DFT results

Q: What does DFT-LDA give for tetragonal HfO4Zr (space group P-4m2, #115)?
A: The volume is 10.7 Å³ per atom.

Q: What does PET-MAD-S 1.6 (machine-learned potential) give for InBAsSb (space group R3m) (remark: without LO-TO splitting)?
A: The top optical phonon is 645 cm⁻¹.

In the lab, AlN (F-43m) shows a highest zone-centre phonon of 646 cm⁻¹ (film, infrared spectroscopic ellipsometry).
Task: estimate the PET-OMAD-S (machine-learned potential) result for wurtzite AlN (space group P63mc) (remark: without LO-TO splitting).
Answer: top optical phonon 712 cm⁻¹

Experimentally, LiHg (Pm-3m) has a volume of 17.76 Å³/atom (diffraction).
Task: estimate the PBE+D3(BJ) result for LiHg (space group P-6m2).
Answer: volume 19.1 Å³ per atom

Q: What does DFT-LDA give for monoclinic Li2MnO3 ((001) in-plane biaxial strain of +3%)?
A: The longest distance from O to its first shell of neighbours is 2.161 Å and the strain normal to the (001) plane is -1.357 %.

Q: What does GGA-PBE give for monoclinic AlIn2N5Sc2 (space group Cm, #8) (remark: doubtful: it includes the strain energy of another functional's geometry)?
A: The energy of formation is -0.77 eV per atom.

Task: estimate the GGA-PBE result for orthorhombic Ge4Si (space group Imma, #74) ((010) in-plane biaxial strain of -3%).
Answer: volume 22.3 Å³ per atom

Q: What does GGA-PBE give for monoclinic AlCoCu2 (space group P2/m, #10)?
A: The bulk modulus is 146 GPa.

Q: What does PET-OMat-S (machine-learned potential) give for tetragonal Mn2PdZn (space group P4/mmm, #123) ((001) in-plane biaxial strain of +0.5%)?
A: The energy relative to the unstrained cell is 0.226 meV/atom and the mean in-plane stress, positive in tension is 0.508 GPa.

Q: What does GGA-PBEsol give for trigonal O2Ti (space group P3_121, #152) ((0001) in-plane biaxial strain of +2%)?
A: The energy relative to the unstrained cell is 3.065 meV/atom and the mean in-plane stress, positive in tension is 1.375 GPa.

Q: What does MEAM (force field) give for Li (space group Im-3m) (started as bcc)?
A: The energy relative to the fcc structure is 0.29 meV/atom.

Q: What does PET-OMAD-S (machine-learned potential) give for CuGaS2 (space group P3m1) (+2% biaxial strain in the (10-10) plane)?
A: The energy relative to the unstrained cell is 5.616 meV/atom and the mean in-plane stress, positive in tension is 2.407 GPa.

Q: What does r²SCAN give for CuPt-ordered AsIn2P (space group R3m, #160) (-1% uniaxial strain parallel to [0001])?
A: The energy relative to the unstrained cell is 0.898 meV/atom and the uniaxial stress, positive in tension is -1.052 GPa.

Q: What does GFN1-xTB (tight binding) give for wurtzite GaN ((0001) in-plane biaxial strain of +1.2%)?
A: The energy relative to the unstrained cell is 2.482 meV/atom and the mean in-plane stress, positive in tension is 2.484 GPa.

Q: What does GGA-PBE give for Ni3HgC (space group Pm-3m)?
A: The bulk modulus is 189 GPa.

Q: What does PBE+D3(BJ) give for tetragonal BrFRb2 (space group P4/mbm, #127) (at a pressure of 4 GPa)?
A: The volume is 25.7 Å³ per atom.